DFT results

formula  symmetry  case  functional  remark  result  experimental value
indium monobismuthide (InBi)  F-43m, #216  (110) surface plane, 9.5 Å thick film  DFT (PBEsol)  -  ionization energy 4.2 eV  -
ordered SnS₁.₅Se₀.₅  Pm, #6  two-dimensional (2D) nanosheet, 1-layer  HSE06 hybrid DFT  doubtful  ionization energy 6.8 eV  -
CoFe  C2/m  -  DFT (PBE)  -  net magnetization 2.2 μ_B/atom  CoFe (Pm-3m): saturation moment per atom = 2.42 μB (ordered alloy)
D022 Ni₃V  -  (100) surface plane, 7.0 Å thick film  DFT (PBE)  doubtful: it includes the strain energy of another functional's geometry  surface energy per unit area 2.7 J m⁻²  -
CuFe  P4/mmm, #123  -  EAM (force field)  -  V/N 12 Å³/atom  -
Al₂NiRu  P4/mmm, #123  (110) surface plane, 4.2 Å thick film  DFT-LDA  doubtful: it includes the strain energy of another functional's geometry  surface energy per unit area 2.4 J m⁻²  -
Bi₃Na  Pm-3m, #221  -  revTPSS  -  density of states within about 0.4 eV of the Fermi energy 0.535 states/eV per atom  -
YLuSe2F2  R-3m  -  PET-MAD-S 1.6 (machine-learned potential)  -  minimum optical phonon frequency ω_min at the Γ point (imaginary modes negative) 45.27 cm-1  -
rutile hafnium(IV) oxide  P4₂/mnm, #136  (001) surface plane, 8.0 Å thick film  HSE06@PBE  -  calculated direct band gap 4.811 eV  bulk HfO2 (monoclinic, P21/c): smallest direct gap = 5.61 eV (powder, 300 K, diffuse reflectance)
TaNbWSi6  P2  In substituting for Si (next to 1 Nb, 9 Si, 1 Ta and 3 W), 1 in 24  DFT (PBE)  doubtful: it includes the strain energy of another functional's geometry  substitutional energy 1.9 eV  -
ordered AlP₀.₅Sb₀.₅  P-4m2, #115  neutral Cu interstitial, vs. pure elements, 32 atoms/cell  DFT-LDA  doubtful: it includes the strain energy of another functional's geometry  E_f 1.6 eV  -
Ga2AlAs3  Imm2  (010) surface, 6.0 Å film  HSE06@PBE  -  calculated direct band gap 1.397 eV  -
ordered Hf₀.₅Zr₀.₅O₂  Pban, #50  neutral vacant Zr site, 24-atom supercell  DFT (PBE)  -  average displacement of first-nearest-neighbor atoms away from the defect site 0.108 Å; displacement d_max of the most displaced host atom 0.196 Å  -
Hf₂S₆Zr  C2/m, #12  -  PBE+D3(BJ)  -  calculated band gap E_g 0.8 eV  -
rocksalt strontium monotelluride  Fm-3m, #225  -  PET-OMat-S (machine-learned potential)  -  V/N 38 Å³/atom  -
IrCoCu2Al4  Cmm2  Fe substituting for Co, 1 in 4  DFT (PBE)  -  a 5.070 Å; b lattice parameter 8.049 Å; cell parameter along the c axis 5.146 Å; mean dopant-site bond length (CN = 14) 2.732 Å; ΔV/V (per-atom volumes) 0.026 %  -
Cd₃SeTe₂  Imm2, #44  (100) surface plane, 6.8 Å thick film  DFT (PBEsol)  -  electron affinity χ 3.9 eV  -
B₂CaO₆Pt  R-3, #148  Si substitutional on B, 12.5% Si-doped  DFT (PBE)  -  a 4.880 Å; cell parameter along the c axis 16.25 Å; mean dopant-site bond length (CN = 3) 1.679 Å; ΔV/V (per-atom volumes) 1.815 %  -
Cs2Pb2IBr5  I4/mmm  -  DFT (PBE)  -  direction-averaged hole mass m_h (harmonic mean) 0.176 m₀; G_H 7.73 GPa; isotropic Young's modulus in the Voigt–Reuss–Hill (VRH) scheme 20.25 GPa; highest Γ-point phonon frequency of the simulation cell 150.9 cm-1; ν_VRH 0.311; isotropic aggregate V_P 2.505 km/s  -
ordered Ge₀.₂₅Si₀.₇₅C  P3m1, #156  -  rev-vdW-DF2  -  calculated band gap E_g 1.3 eV  -
Ba₂CuHgS₄  P4/mmm, #123  P substitutional on S (5-fold site), substitution level 1/16  revPBE  doubtful  density of states within about 0.4 eV of the Fermi energy 0.223 states/eV per atom  -
Al₄As₅B  R3m, #160  -  DFT (PBE)  -  mass density 3.733 g/cc; average nearest-neighbor distance 2.370 Å; average distance from Al to its 4 nearest neighbors 2.456 Å  -
ordered PbS₀.₈Se₀.₂  I4/mmm, #139  -  DFT-LDA  -  a 4.160 Å; cell parameter along the c axis 29.39 Å; mass density 8.118 g/cc; average nearest-neighbor distance 2.915 Å; shortest nearest-neighbor distance 2.898 Å  -
AlGa₂P₃  Imm2, #44  (100) surface plane, 7.7 Å thick film  SCAN  -  electron affinity χ 4.2 eV  -
nickel ditelluride (NiTe₂)  Pa-3, #205  Cr substitutional on Ni, substitution level 1/8  DFT (PBE)  doubtful: it includes the strain energy of another functional's geometry  substitutional energy 0.2 eV  -
HfZrSe4  P21/m  sheet, 2 layers  HSE06@PBE  doubtful: the step to a band edge, which was taken from another method's bands, may not hold here  calculated direct band gap 1.169 eV  -
Al₅GaN₆  P31m, #157  -  DFT-LDA  -  calculated largest gap near E_F 3.681 eV; calculated gap between the highest occupied and lowest unoccupied levels 3.681 eV  -
WC-type niobium(III) nitride  -  (11-20) surface plane, 7.4 Å thick film  DFT-LDA  -  electron work function 4.3 eV  NbN (phase not stated): work function = 3.92 eV
ordered IrAl₀.₂₅Ga₀.₇₅  Im-3m, #229  -  DFT (PBEsol)  -  V/N 14 Å³/atom  -
CsKS  F-43m, #216  (110) surface plane, 13.7 Å thick film  DFT (PBEsol)  -  electron affinity χ 1.5 eV  -
TiAlAs  Fdd2  Ta substituting for Ti, under +2.4% of biaxial strain in the (001) plane (on the ordered crystal's own axes), 1 in 8  DFT (PBE)  -  density of states within about 0.4 eV of the Fermi energy 0.348 states/eV per atom  -
wurtzite lithium bromide  P6₃mc, #186  neutral vacant Li site, 36-atom supercell  DFT (PBEsol)  -  net spin magnetic moment per cell 1 Bohr magnetons; largest single-site spin moment (m_max) 0.126 Bohr magnetons  -